Co$_{2}$NiRu$_{3}$ (Cmmm)
functional: PBEsol
formation energy: 0.16 eV per atom

Sn$_{7}$Zr$_{10}$ (P$\bar{3}$1m)
functional: PBEsol
formation energy: -0.66 eV per atom

Bi7AsSe4 (P3m1)
functional: PBE+D4
remark: doubtful: it includes the strain energy of another functional's geometry
formation energy: -0.17 eV per atom

AgLuSe$_{2}$ (P2$_{1}$2$_{1}$2$_{1}$)
functional: LDA
remark: doubtful: it includes the strain energy of another functional's geometry
formation energy: -1.10 eV per atom

ordered W$_{0.75}$Mo$_{0.25}$Se$_{2}$ (Pmm2)
functional: PBE+D3(BJ)
formation energy: -0.59 eV per atom

Bi$_{3}$SbTe$_{6}$ (R$\bar{3}$m)
functional: PET-OMat-S+D3(BJ) (machine-learned potential)
formation energy: -0.20 eV per atom

PdAu3Sn2 (C2/m)
functional: WC
remark: doubtful: it includes the strain energy of another functional's geometry
formation energy: -0.14 eV per atom

Co$_{2}$NiPd (Pmmm)
functional: r²SCAN+rVV10
remark: doubtful: it includes the strain energy of another functional's geometry
formation energy: 0.04 eV per atom

HfRuSi (F$\bar{4}$3m)
functional: SevenNet-l3i5 (machine-learned potential)
formation energy: -0.46 eV per atom

klockmannite cupric selenide (P6$_{3}$/mmc)
functional: PET-MAD-S 1.6 (machine-learned potential)
remark: doubtful: it includes the strain energy of another functional's geometry
formation energy: -0.18 eV per atom
measured: formation enthalpy = -39.6 kJ/mol (at 298 K, by calorimetry)

AlAsIn$_{2}$P$_{2}$ (Imm2)
functional: PBEsol
formation energy: -0.30 eV per atom

HfN$_{3}$V$_{2}$ (P$\bar{3}$m1)
functional: vdW-DF-cx
remark: doubtful: it includes the strain energy of another functional's geometry
formation energy: -1.61 eV per atom

CaCoO$_{4}$Sm (Cmc2$_{1}$)
functional: PBE+U
formation energy: -2.78 eV per atom

BaBiHfNaO$_{6}$ (F$\bar{4}$3m)
functional: r²SCAN
remark: doubtful: it includes the strain energy of another functional's geometry
formation energy: -2.48 eV per atom

Sr3Si2As4 (C2/c)
functional: r²SCAN
formation energy: -1.01 eV per atom

ordered Al$_{0.5}$Ga$_{0.5}$Bi (P$\bar{4}$m2)
functional: PBEsol
formation energy: 0.09 eV per atom

Mg4InCrO7 (P63/mmc)
functional: PBE+U
formation energy: -2.63 eV per atom

F$_{8}$Hg$_{2}$KSc (Cm)
functional: WC
formation energy: -2.52 eV per atom

O$_{6}$SnTiZn$_{2}$ (R3)
functional: PBE
remark: doubtful: it includes the strain energy of another functional's geometry
formation energy: -1.90 eV per atom

Ge$_{4}$SSe$_{4}$Sn (C2/m)
functional: optB88-vdW
formation energy: -0.33 eV per atom

lithium metaarsenite (LiAsO$_{2}$) (P4mm)
functional: r²SCAN
remark: doubtful: it includes the strain energy of another functional's geometry
formation energy: -1.33 eV per atom

ClFe$_{2}$P (P4mm)
functional: rev-vdW-DF2
remark: doubtful
formation energy: -0.14 eV per atom

AlB$_{4}$Hf (Pmmm)
functional: r²SCAN+rVV10
remark: doubtful: it includes the strain energy of another functional's geometry
formation energy: -0.49 eV per atom

Sr2SnTiO6 (Fm-3m)
functional: LDA
remark: doubtful: it includes the strain energy of another functional's geometry
formation energy: -3.05 eV per atom